DFT results

We ran LDA on W3MoSe3Te5 (space group No. 6) (uniaxially strained by -0.8% along [010]) and found that its average volume per atom is 23.0 Å³/atom. We ran PBE on LuAl3O6 (space group No. 146) (remark: doubtful) and found that its directionally averaged hole effective mass (harmonic mean) is 2.394 m0. We ran PBEsol on Sn3SiGe4 (space group No. 215) (+2.4% isotropic strain within the (001) plane) and found that its average volume per atom is 27.2 Å³/atom. We ran WC on IrCu (space group No. 166) (input structure in space group C2/m) (remark: doubtful) and found that its density of states N(E) averaged over approximately E_F ± 0.2 eV is 1.103 states/eV per atom. When Mo2SSe3 (space group P-3m1) (P-3m1 order with 20% unlike pairs) is calculated with PET-OMat-S+D3(BJ) (machine-learned potential), the ΔE_f is -0.76 eV/atom. When MnLi (space group Pm-3m) is calculated with r2SCAN (remark: doubtful), the density of states N(E) averaged over approximately E_F ± 0.4 eV is 0.847 states/eV per atom. We ran rev-vdW-DF2 on VW3S2Se6 (space group No. 6) (remark: doubtful) and found that its density of states N(E) averaged over approximately E_F ± 0.4 eV is 0.273 states/eV per atom. When Fe2PtNi (space group No. 47) is calculated with EAM (force field), the incompressibility is 167 GPa. When Li2MnF5 (space group No. 15) (uniaxially strained by +2% along [010]) is calculated with PBEsol+U (remark: not the ground state), the highest spin moment of any atom is 3.697 Bohr magnetons. We ran PBEsol on Gd2TiN3 (space group No. 71) (+1% isotropic strain within the (100) plane) and found that its cell length a is 3.241 angstrom, its lattice parameter b is 4.764 angstrom, its unit-cell parameter c is 10.10 angstrom, its ρ_calc is 8.615 g/cc, its mean NN distance is 2.257 angstrom and its shortest Ti–neighbor distance in the first coordination shell is 2.181 angstrom. We ran PBEsol on CdZrO3 (space group No. 161) (+3% strain along the [1-100] axis, no transverse cell relaxation) and found that its directionally averaged hole effective mass (harmonic mean) is 2.384 m0, its strain energy per atom is 9.887 meV per atom and its longitudinal stress in uniaxial tension (+) or compression (−) is 8.209 GPa. We ran PBE+D3(BJ) on WSSe (space group P-6m2) and found that its cell length a is 3.215 angstrom, its unit-cell parameter c is 24.92 angstrom, its ρ_calc is 8.779 g/cc and its mean NN distance is 2.463 angstrom. We ran PBE on CoVO4 (space group No. 65) and found that its average volume per atom is 9.3 Å³/atom. We ran PBEsol on hcp Ni (space group P63/mmc) (+1.6% uniaxial strain along [1-100]) (remark: doubtful) and found that its Fermi-surface average of v_F is 1.921 10⁵ m/s. We ran PBEsol on PbSn4Te5 (space group I4/mmm) (+2% uniaxial strain along [100]) and found that its strain energy per atom is 2.059 meV per atom and its longitudinal stress in uniaxial tension (+) or compression (−) is 1.050 GPa. We ran PBE on SrRu2As2 (space group No. 139) and found that its ρ_calc is 7.268 g/cc, its mean NN distance is 2.625 angstrom, its cell length a is 4.207 angstrom and its average nearest-neighbor distance at the 4-coordinate Ru site is 2.436 angstrom. Experiment gives SrRu2As2 (I4/mmm) a = 4.171, c = 11.184 Å (ThCr2Si2-type tetragonal, powder XRD). When In2GaAlO6 (space group No. 187) (uniaxially strained by -0.8% along [0001]) is calculated with MACE-MPA-0+D3(BJ) (machine-learned potential), the average volume per atom is 11.4 Å³/atom. When C (space group Fd-3m) (-0.5% biaxial strain in the (001) plane) is calculated with HSE06, the calculated bandgap is 5.29 eV. In experiments on unstrained C (diamond, Fd-3m), the band gap is 5.4 eV (300 K). We ran PBE on Ta3NbO10 (space group No. 25) (+4.5% strain along the [001] axis, no transverse cell relaxation) and found that its effective mass of electrons is 0.69 m0. When MgZnSiO4 (space group No. 74) is calculated with MACE-MPA-0 (machine-learned potential), the incompressibility is 168 GPa. When GeWO5 (space group No. 107) is calculated with PBE, the effective mass of electrons is 1.14 m0. When YErV2O8 (space group No. 82) is calculated with PBEsol, the average volume per atom is 11.6 Å³/atom. When tetragonal CuI (uniaxially strained by -1% along [110]) is calculated with PBE+D3(BJ), the mean lateral strain ε_lat is 0.508 %. When δ-TiN is calculated with PET-OMAD-S (machine-learned potential) (remark: without LO-TO splitting), the highest phonon wavenumber at q = 0 (without LO–TO splitting) is 534 cm^-1.